{"compound": "GaCsO2", "space_group": "C2/c", "method": "r2SCAN", "volume per atom [A^3/atom]": 21.7}
{"compound": "RbNH2SO3", "space_group": "Pbca", "method": "r2SCAN", "volume per atom [A^3/atom]": 13.1, "experiment": "volume = 13.11 Å³/atom (298 K, diffraction)"}
{"compound": "AuIrTh", "space_group": "I4/mmm", "method": "PBE", "volume per atom [A^3/atom]": 21.6}
{"compound": "TaCo2CsSe6", "space_group": "P-31m", "method": "r2SCAN", "volume per atom [A^3/atom]": 28.0}
{"compound": "zinc indium telluride", "space_group": "P-42m", "method": "r2SCAN+rVV10", "volume per atom [A^3/atom]": 33.5}
{"compound": "Mg3CuAl3Si2", "space_group": "P-62m", "method": "r2SCAN", "volume per atom [A^3/atom]": 16.8}
{"compound": "BiThSb", "space_group": "P4/nmm", "method": "r2SCAN+rVV10", "volume per atom [A^3/atom]": 30.7}
{"compound": "chromium(III) fluoride", "space_group": "R-3c", "method": "r2SCAN+U", "volume per atom [A^3/atom]": 11.6}
{"compound": "SnAgLa3S7", "space_group": "P6_3", "method": "r2SCAN", "volume per atom [A^3/atom]": 24.0}
{"compound": "Rh3Li", "space_group": "Imm2", "method": "r2SCAN", "volume per atom [A^3/atom]": 13.2}
{"compound": "HgBC4N4", "space_group": "R-3", "method": "r2SCAN", "volume per atom [A^3/atom]": 33.0, "experiment": "HgBC4N4 (Pbcm): volume = 17.37 Å³/atom (diffraction)"}
{"compound": "strontium tellurite", "space_group": "R3c", "method": "r2SCAN", "volume per atom [A^3/atom]": 17.7, "experiment": "SrTeO3 (C2): volume = 17.89 Å³/atom (295 K, diffraction)"}
{"compound": "Mo6TbAs2S6", "space_group": "R-3", "method": "r2SCAN", "volume per atom [A^3/atom]": 18.6}
{"compound": "VNbK2O6", "space_group": "C2/m", "method": "PBEsol", "volume per atom [A^3/atom]": 15.5}
{"compound": "VBi2KO6", "space_group": "P1", "system": "no spin", "method": "r2SCAN", "volume per atom [A^3/atom]": 15.5}
{"compound": "MgThH6", "space_group": "R-3m", "method": "r2SCAN", "volume per atom [A^3/atom]": 9.6}
{"compound": "silver selenide", "space_group": "Cmcm", "method": "HSE06", "volume per atom [A^3/atom]": 24.5, "experiment": "Ag2Se (P212121): volume = 19.86 Å³/atom (290 K, diffraction)"}
{"compound": "Sr3Ge3H2", "space_group": "C2/m", "method": "r2SCAN+rVV10", "volume per atom [A^3/atom]": 23.8}
{"compound": "MgSr3Ge2O8", "space_group": "P2_1/c", "method": "r2SCAN", "volume per atom [A^3/atom]": 15.4}
{"compound": "In3MgNa2", "space_group": "P4/mmm", "method": "PBE", "volume per atom [A^3/atom]": 26.0}
{"compound": "PdBeLiBr5", "space_group": "C2/m", "method": "r2SCAN+rVV10", "volume per atom [A^3/atom]": 24.6}
{"compound": "LiTcRu2Rh2", "space_group": "P-6m2", "method": "r2SCAN", "volume per atom [A^3/atom]": 13.7}
{"compound": "Pb7Ir3", "space_group": "Im-3m", "method": "r2SCAN", "volume per atom [A^3/atom]": 23.9}
{"compound": "NbPS", "space_group": "Immm", "method": "r2SCAN", "volume per atom [A^3/atom]": 16.4, "experiment": "volume = 16.08 Å³/atom (diffraction)"}